{"formula": "PbO", "case": "sheet, on the lattice of SnO", "xc": "HSE06", "ionization potential [eV]": 5.44}
{"formula": "ordered Sc₀.₅Al₀.₅N", "sg": "R3̄m", "xc": "PBEsol", "remark": "without LO-TO splitting", "top optical phonon [cm⁻¹]": 681}
{"formula": "C₂Nb₂Sr", "sg": "P2/m", "case": "(010)-plane biaxial strain: +2%, cell clamped out of plane", "xc": "r2SCAN", "density of states within about 0.2 eV of the Fermi level [states/eV per atom]": 0.538, "energy relative to the unstrained cell [meV/atom]": 13.95, "mean in-plane stress, positive in tension [GPa]": 5.989}
{"formula": "O3-sodium cobalt oxide", "case": "-3% axial strain in the [0001] direction", "xc": "PBEsol", "energy relative to the unstrained cell [meV/atom]": 5.564, "uniaxial stress, positive in tension [GPa]": -6.106}
{"formula": "columbite titanium dioxide", "case": "+1.6% axial strain in the [001] direction", "experiment": "unstrained TiO2 (anatase, I41/amd): electron mass = 1 m_e (smallest effective mass, slightly oxygen-deficient)", "xc": "optB88-vdW", "remark": "doubtful: the differences between the cells may be largely numerical noise or rounding", "mean electron mass [electron masses]": 1.99}
{"formula": "AsBrCdHg", "sg": "R3m", "case": "uniaxial strain ∥ [0001]: -3.6%, transverse dimensions constant", "xc": "PET-OMat-S+D3(BJ) (machine-learned potential)", "energy relative to the unstrained cell [meV/atom]": 6.094, "uniaxial stress, positive in tension [GPa]": -1.763}
{"formula": "ilmenite-type manganese metagermanate", "case": "under 10 GPa", "xc": "PBEsol", "net moment [μB per atom]": 0.00}
{"formula": "HfO2", "sg": "P42/nmc", "case": "+0.8% uniaxial strain along [100]", "experiment": "unstrained HfO2 (P21/c): volume = 11.53 Å³/atom (diffraction)", "xc": "MACE-MPA-0 (machine-learned potential)", "volume [Å³ per atom]": 11.3}